{"compound": "β-lithium aluminide", "space_group": "Fd-3m, cubic", "system": "(110) slab, 15.7 Å slab", "method": "r2SCAN+D3(BJ)", "remark": "doubtful", "electronic density of states near the Fermi level (within about 0.2 eV) [states/eV per atom]": 0.172}
{"compound": "Al2GaNP2", "space_group": "P3m1, trigonal", "system": "(11-20) slab, 7.3 Å slab", "method": "PBEsol", "surface energy γ [J/m²]": 0.63}
{"compound": "diamond cubic Si", "space_group": "Fd-3m", "experimental value": "smallest direct gap = 3.35 eV (diamond structure, at Gamma point)", "method": "HSE06", "calculated E_g^dir [eV]": 3.307}
{"compound": "Mg2ZnO3", "space_group": "P-3m1, trigonal", "system": "neutral Zn-site vacancy (VZn), 48-atom simulation cell", "method": "LDA", "average nearest-neighbor outward relaxation at the defect site [Å]": 0.090, "max. displacement of host atoms [Å]": 0.116}
{"compound": "MoWSe4", "space_group": "P-6m2, hexagonal", "system": "neutral W-site vacancy (VW), 24-atom host supercell, chemical potentials taken from the elemental phases", "method": "PET-OMat-S+D3(BJ) (machine-learned potential)", "energy of formation [eV]": 4.45}
{"compound": "Ba2ZrTiO6", "space_group": "Fm-3m, cubic", "experimental value": "Ba2ZrTiO6 (alloy, Pm-3m): band gap = 3.3 eV (diffuse reflectance)", "method": "PBE0", "calculated energy gap [eV]": 4.62}
{"compound": "HfZrSe4", "space_group": "P21/m", "system": "(010) surface, 5.9 Å film", "method": "PBEsol", "calculated E_g^dir [eV]": 0.607}
{"compound": "CaCO", "space_group": "I4mm, tetragonal", "system": "(100) slab, 5.4 Å slab", "method": "PBE", "remark": "doubtful: it includes the strain energy of another functional's geometry", "surface energy γ [J/m²]": 0.46}